Calculated properties

[HSE06] Zr2PdMn3Al2 (P3m1), +0.8% biaxial strain in the (10-10) plane: magnetization M = 1.3 μB/atom
[r2SCAN] Hg3Zn5S5Se3 (P3m1, trigonal), (0001) in-plane biaxial strain of -1%: out-of-plane strain ε_⊥ for the (0001) orientation = 0.708 %
[r2SCAN] In2Ge2S7 (Fd-3m, cubic), at p = 6 GPa: volume = 19 Å³ per atom
[HSE06] MgAgInTe3 (Cm, monoclinic): theoretical bandgap = 1.2 eV
[HSE06] VB4 (Immm, orthorhombic): formation energy = -0.3 eV per atom
[HSE06] BaAgCuAs2 (P4/nmm, tetragonal): theoretical bandgap = 0.0 eV
[PBEsol] Cs2NiIClBr2 (Pm, monoclinic), in the unit cell of Cs2PtIClBr2: θ_D from the mean sound velocity = 116.6 K
[PBEsol] WRu (Imma, orthorhombic): volume = 15 Å³ per atom
[r2SCAN] nickel (Ni): θ_D from the mean sound velocity = 515.4 K [experimental value: Debye temperature 375 K (fcc, mean value)]
[PBEsol] Ga5AsSb4 (I-4, tetragonal): volume = 27 Å³ per atom
[SOGGA11] Co3Pt2 (P-3m1, trigonal), (0001) in-plane biaxial strain of +0.75%: density of electronic states g(E) within roughly 0.2 eV on either side of the Fermi level = 1.106 states/eV per atom, spin polarization near E_F = -39.99 %, largest local spin magnetic moment μ_spin = 1.869 Bohr magnetons, E_strained − E_unstrained = 1.982 meV per atom, mean in-plane stress (negative in compression) = 3.276 GPa
[rVV10] Ta2Se (P4/nmm), -2% biaxial strain in the (001) plane: volume = 19 Å³ per atom [experimental value: unstrained Ta2Se (P4/nmm): volume 18.67 Å³/atom (diffraction)]
[PBEsol] uranium disilicide (USi2) (P6/mmm, hexagonal) (remark: doubtful: the cell's symmetry or starting geometry may have kept it from a lower structure): crystallographic density D_x = 10.26 g/cm³, avg. NN distance r_NN = 2.637 angstrom, lattice parameter along the a axis = 4.509 angstrom, c = 2.705 angstrom, average nearest-neighbor distance at the 11-coordinate Si site = 2.802 angstrom [experimental value: a = 4.028, c = 3.852 Å (β, hexagonal, X-ray diffraction); USi2 (phase not stated): density 8.98 g/cm³]
[HSE06+BSE] LiAcFeH6 (P3m1), -1.5% uniaxial strain along [0001]: E_b (lowest direct exciton) = 0.652 eV
[PBEsol] CoMo2Si2 (C2/m, monoclinic): volume = 13 Å³ per atom
[BEEF-vdW] Ni4Pd3 (I4/mmm): magnetization M = 0.5 μB/atom
[r2SCAN0] In7AlSb8 (Amm2, orthorhombic): volume = 34 Å³ per atom
[PBEsol] AgCdGaTe2Se (Cc), +3% biaxial strain in the (100) plane, other dimensions held: mean in-plane stress (negative in compression) = 2.998 GPa
[PBEsol] Ba2MnTeO6 (P4/mmm): volume = 14 Å³ per atom [experimental value: Ba2MnTeO6 (Fm-3m): volume 13.84 Å³/atom (100 K, diffraction)]
[SevenNet-0 (machine-learned potential)] niobium iron antimonide (NbFeSb) (P6_3mc, hexagonal): formation energy = -0.1 eV per atom
[RPA@r2SCAN] HfVRuNi (P4mm, tetragonal) (remark: doubtful: it includes the strain energy of another functional's geometry): formation energy = -0.3 eV per atom
[r2SCAN+D3(BJ)] GaSF (P3m1), at 0.5 GPa: effective mass of electrons = 0.28 m0
[r2SCAN] Cd3Mg4SSe6 (Cm, monoclinic): effective mass of electrons = 0.19 m0
[r2SCAN-L] Sc2GaAlN4 (I-4, tetragonal), -3% [110] uniaxial strain: theoretical direct gap E_g,dir = 2.951 eV
[SevenNet-0 (machine-learned potential)] MgCd2Zn2O5 (P1) (remark: without LO-TO splitting): ω_max(Γ) = 523 cm-1
[MVS] Mn3Co4Pt (P-4m2, tetragonal): density of electronic states g(E) within roughly 0.2 eV on either side of the Fermi level = 1.344 states/eV per atom, spin polarization near E_F = 3.13 %, largest local spin magnetic moment μ_spin = 4.031 Bohr magnetons
[HISS] Co2NiCu (P4mm, tetragonal): theoretical bandgap = 0.0 eV
[BEEF-vdW] CaMg5ZnCu (C2/c, monoclinic): theoretical bandgap = 0.0 eV
[PET-MAD-S 1.6 (machine-learned potential)] CuTaF6 (P42/mcm): C44 = 9.29 GPa, polycrystalline Poisson's ratio ν (Hill average) = 0.410, polycrystalline longitudinal elastic wave velocity v_l = 3.408 km/s, transverse acoustic velocity v_T in polycrystalline form = 1.329 km/s, θ_D from the mean sound velocity = 192.6 K
[MACE-MPA-0+D3(BJ) (machine-learned potential)] Pb3Mg2S4Se (R3m): volume = 23 Å³ per atom
[r2SCAN] HfZrPdS6 (P1, triclinic) (remark: doubtful): harmonic mean of the directional hole effective masses = 1.319 m0
[HSE06+D3(BJ)] C2H6N4Se2 (P21/c), +0.5% biaxial strain in the (001) plane: theoretical bandgap = 2.1 eV